With r2SCAN+SOC, we obtain for Ba4Sn2Sb5 (P2/m) a DOS within ~0.4 eV of E<sub>F</sub> of 0.397 states/eV per atom.

With PET-OMat-S (machine-learned potential), we obtain for tetragonal Pt1 S4 Sn1 (P-4m2) a formation energy per atom of -0.40 eV per atom.

Calculations on SiH3Cl (Cmc21) with rVV10 yield a volume of 15.4 A^3/atom.

With DFT (LDA), we obtain for TaPd3 (Pmmn) a volume of 14.7 A^3/atom. Experimentally, TaPd3 (I4/mmm) has a volume of 15.01 Å³/atom (diffraction).

With DFT (r2SCAN), we obtain for tetragonal Np1 S1 Sb1 (P4/nmm) a net magnetization of 1.33 μB/atom.

Calculations on Cu2CoAl4 (P4/mmm) with MACE-MPA-0 (machine-learned potential) yield a bulk modulus B of 131 GPa.

With vdW-DF3-opt2, we obtain for trigonal Ag1 Te4 W2 (P3m1) a formation energy per atom of 0.15 eV per atom.

Calculations on orthorhombic Au4 Pt1 (Immm) with DFT-PBEsol yield a formation energy per atom of 0.02 eV per atom.

Calculations on hexagonal P1 Pb1 Rb1 (P6<sub>3</sub>mc) with PBEsol+D3(BJ) yield a calculated band-gap energy of 0.42 eV.

With hybrid DFT (HSE06), we obtain for Cs2Ca2H2Cl3F (Cmcm) a volume of 26.0 A^3/atom.

Calculations on tetragonal Ag3 Au5 Zr4 (I4mm) with MACE-MPA-0 (machine-learned potential) yield a lowest zone-centre optic mode frequency (negative when imaginary) of 28.86 cm-1.

Calculations on triclinic C<sub>7</sub>H<sub>6</sub>FN<sub>3</sub>O<sub>4</sub>S<sub>2</sub> (P1) with r2SCAN+D3(BJ) (remark: doubtful: the cell isn't fully relaxed) yield a hole effective mass (harmonic mean over directions) of 5.893 m₀.

Calculations on TaWCo3 (Cc) with DFT (r2SCAN) yield a formation energy per atom of 0.08 eV per atom.

Calculations on orthorhombic Cu2 Rb2 S1 Te1 (Amm2) with vdW-DF2 yield an effective mass of electrons of 0.36 m₀.

Calculations on orthorhombic ordered Sn<sub>0.5</sub>Ge<sub>0.5</sub>O<sub>2</sub> (Cmmm) (ε<sub>biax</sub> = +1.2% in the (100) plane) with mBEEF yield a hole effective mass (harmonic mean over directions) of 1.466 m₀, a total energy per atom referenced to zero strain of 2.884 meV per atom and a mean biaxial stress (tension positive) of 5.963 GPa.

Calculations on Zr2Ru6C (Fm-3m) with AM05 (remark: doubtful: it includes the strain energy of another functional's geometry) yield a formation energy per atom of -0.31 eV per atom.

Calculations on monoclinic As1 Cs2 Cu2 P1 Rb2 (Pm) with hybrid DFT (HSE06) yield a calculated E<sub>g</sub> (direct) of 1.679 eV.

Calculations on monoclinic Cs1 O3 Ru1 (P2<sub>1</sub>/c) with DFT-PBEsol (remark: not the ground state; doubtful) yield a net magnetization of 0.20 μB/atom.

Calculations on Ga2SeTe2 (R3m) with rev-vdW-DF2 yield a volume of 25.6 A^3/atom.

With hybrid DFT (HSE06), we obtain for orthorhombic Cs3 Se3 Ta1 Te1 (Cmc2<sub>1</sub>) (at the lattice parameters of Rb<sub>3</sub>TaSe<sub>3</sub>Te) a calculated band-gap energy of 2.85 eV.

Calculations on Bi2InGaC2O2 (P3m1) with DFT-PBEsol (remark: doubtful) yield an effective mass of electrons of 0.19 m₀.

Calculations on monoclinic Au2 Se2 Si1 Te2 Zn1 (C2) with DFT-PBEsol yield a formation energy per atom of -0.14 eV per atom.

Calculations on trigonal C1 Hf4 O1 Si2 (P-3m1) with optB86b-vdW yield a volume of 15.0 A^3/atom.

With DFT (r2SCAN), we obtain for tetragonal Cd1 Hg1 S4 Zn2 (I-42m) a volume of 22.5 A^3/atom.